DFT results

We ran r2SCAN+rVV10 on Li3TaO4 in P2/c, monoclinic and found that its total magnetic moment per atom is 0.00 μ_B/atom.
When Y3Pt5 in P-62m, hexagonal is calculated with r2SCAN, the ΔHf is -1.26 eV atom⁻¹.
When R-phase Mg23Al30 is calculated with r2SCAN, the atomic volume is 18.9 Å3/atom.
When Mn5Si (1 1 -2) in C2/m, monoclinic is calculated with r2SCAN, the electron work function is 4.33 eV.
We ran r2SCAN+rVV10 on K2Zn3S4 (0 0 1) in Ibam, orthorhombic (remark: may be polar) and found that its γ_surf is 1.18 J m-2.
When ordered Sb2Te1.5Se1.5 (0001) in R3m, rhombohedral is calculated with r2SCAN+rVV10, the γ_surf is 0.17 J m-2.
When Sb17S27 (0 1 1) in P1, triclinic is calculated with r2SCAN, the γ_surf is 0.16 J m-2.
We ran HSE06+D3 on Cu2ZnSnTeSe3 in P1 and found that its ΔHf is -0.42 eV atom⁻¹.
We ran r2SCAN on MnCo3 in Pm-3m and found that its atomic volume is 11.7 Å3/atom.
When BaZnAsF (1 0 2) in P4/nmm, tetragonal is calculated with r2SCAN, the ionization potential (IP) is 3.39 eV.
We ran r2SCAN on ZrNi3Ge2 in C2/m, monoclinic and found that its atomic volume is 13.8 Å3/atom.
When Mn31NbN32 in I4/mmm, tetragonal is calculated with r2SCAN, the ΔHf is -0.60 eV atom⁻¹.
When SrNi2Al9 in P6/mmm, hexagonal is calculated with r2SCAN, the spin polarization of the current (negative for minority spin) is 0.00 %, the minimum plasma energy ħω_p over all directions is 3.92 eV, the maximum plasma frequency over all directions is 4.77 eV, the ρλ product is 19.0 10⁻¹⁶ Ω m², the ρ × λ (best axis) is 15.7 10⁻¹⁶ Ω m² and the ρλ along the worst axis is 21.2 10⁻¹⁶ Ω m².
When ordered Ba0.5Sr0.5O2 in C2/m, monoclinic is calculated with r2SCAN0, the total magnetic moment per atom is 0.00 μ_B/atom.
When MgBeSi2P4 in I-4 is calculated with the study of doping limits (r2SCAN+rVV10, against HSE06's band edges), the n-type pinning energy below the CBM is -0.22 eV and the Fermi-level limit for hole doping, measured upward from the top of the valence band is 0.83 eV.
We ran HSE06 on Bi16O25 in I-42m, tetragonal and found that its ΔHf is -1.03 eV atom⁻¹.
Experiment gives AgTaP2O6(P2O7) (P212121) a volume of 13.36 Å³/atom (diffraction). We ran r2SCAN on AgTaP2O6(P2O7) in P2_12_12_1, orthorhombic and found that its atomic volume is 13.5 Å3/atom.
When Ni4CuZn3 in I4/mmm, tetragonal is calculated with r2SCAN, the mass per unit volume is 9.02 g/cm3, the E_hull (compound itself excluded from the hull) is 9 meV per atom, the cohesion energy is 3.55 eV atom⁻¹ and the electronic DOS g(EF) is 0.36 per eV per atom.
As measured, La2Be2O5 (C2/c) has a density of 6.061 g/cm³ (monoclinic, single crystal, X-ray density, X-ray diffraction). When La2Be2O5 in C2/c, monoclinic is calculated with r2SCAN, the mass per unit volume is 6.07 g/cm3, the E_hull (compound itself excluded from the hull) is 10 meV per atom and the cohesion energy is 6.66 eV atom⁻¹.
When Gd2Mo2O7 in Fd-3m, cubic is calculated with r2SCANh, the ΔHf is -2.86 eV atom⁻¹.
When the (211) surface of Zr2TaGe2 in P4/mbm is calculated with r2SCAN+rVV10, the γ_surf is 2.20 J m-2.
In the lab, FeSi2 (Cmce) shows a work function of 4.7 eV (film, ultraviolet photoelectron spectroscopy). We ran r2SCAN on β-FeSi2 (1 0 1) (no spin) and found that its electron work function is 4.91 eV.
When a carbon interstitial in polar orthorhombic ZrO2 is calculated with the study of a defect (r2SCAN, against HSE06's band edges), the defect formation energy E_f (EF at midgap, most favorable chemical potentials) is 5.09 eV and the interstitial E_f at EF = Eg/2 (elemental chemical potential) is 5.09 eV.
We ran r2SCAN on a neutral missing manganese atom in Mn2Al5 in P6_3/mmc, hexagonal (Mn-rich) and found that its E_f is 0.31 eV.
When Cu13Si2 (0 3 1) in P-1, triclinic is calculated with RPBE (remark: on (031), C next to Cu, O to Cu and Si), the DFT-RPBE energy of side-by-side CO2 dissociation products is 0.47 eV.
When Ta4NiAl in P4/nbm, tetragonal is calculated with r2SCAN, the shear modulus is 105 GPa and the Young's modulus is 269 GPa.
When BaLaAlO4 in P2_12_12_1, orthorhombic is calculated with r2SCAN+rVV10, the calculated Eg is 5.03 eV.
When a tellurium-for-arsenic substitution in ZnInGeAs3 in Cm, monoclinic is calculated with a hydrogen-like model (on r2SCAN+rVV10's band mass) (remark: a hydrogen-like estimate), the deepest defect transition level measured from the nearer of the VBM and CBM (HSE06) is 0.00 eV and the ionisation energy of the Te donor (E_CBM − ED) from HSE06 is 0.00 eV.
When the (100) surface of Sr4SiAs4 in P-43n is calculated with r2SCAN+rVV10 (remark: may be polar), the γ_surf is 0.69 J m-2.
We ran r2SCAN+rVV10 on Sr3IrZn3 in Cmcm, orthorhombic and found that its total magnetic moment per atom is 0.00 μ_B/atom.
When chalcopyrite ZnGeSb2 (1 1 0) is calculated with r2SCAN, the molecular H2O adsorption energy (DFT, r2SCAN) is -0.63 eV.
When MoSBr in F-43m is calculated with r2SCAN+rVV10, the mass per unit volume is 5.60 g/cm3, the E_hull (compound itself excluded from the hull) is -44 meV per atom and the cohesion energy is 4.45 eV atom⁻¹.